Calculations on a two-dimensional crystal of vanadium sulfide VS2 (uniaxially strained in-plane by +3%, normal to a shortest lattice vector, remaining dimensions unchanged) with RPBE yield a magnetic moment of 0.32 μ_B/atom.

With GW (G0W0 from PBE), we obtain for SSeW [P-3m1] (+2% [11-20] uniaxial strain) (remark: doubtful) a calculated VBM–CBM gap of 1.17 eV. Experiment gives SSeW (P3m1) an optical gap of 1.89 eV (film, 1 layer, 4 K, reflectance contrast and photoluminescence).

With PBEsol, we obtain for the hafnium boride HfB2 [P6/mmm] (keeping the NbB2 lattice) an average DOS within approximately ±0.2 eV of the Fermi level of 0.099 states/eV per atom.

With r2SCAN, we obtain for the barium ruthenium niobium oxide Ba2RuNbO6 [Pmmm] a magnetic moment of 0.12 μ_B/atom.

Calculations on the tin oxide SnO2 [I4/m] (+1.6% [001] uniaxial strain, lateral dimensions fixed) with vdW-DF-cx yield a m_e* of 0.28 m_e. Experimentally, unstrained SnO2 (P42/mnm) has an electron mass of 0.3 m_e (density-of-states).

Calculations on Sn2HfTiO6 [Amm2] (+1.2% uniaxial strain along [001]) with PBEsol yield a longest O–X distance (X = first-shell neighbor) of 2.199 Å and an average transverse strain of -0.248 %.

With PET-OMAD-S (machine-learned potential), we obtain for LuSnAlC2 [P-4m2] a lowest zone-center optical phonon frequency (negative if imaginary) of -62.78 1/cm.

With MACE-MPA-0 (machine-learned potential), we obtain for CHfNSi [P4/mmm] a lowest zone-center optical phonon frequency (negative if imaginary) of -378.9 1/cm.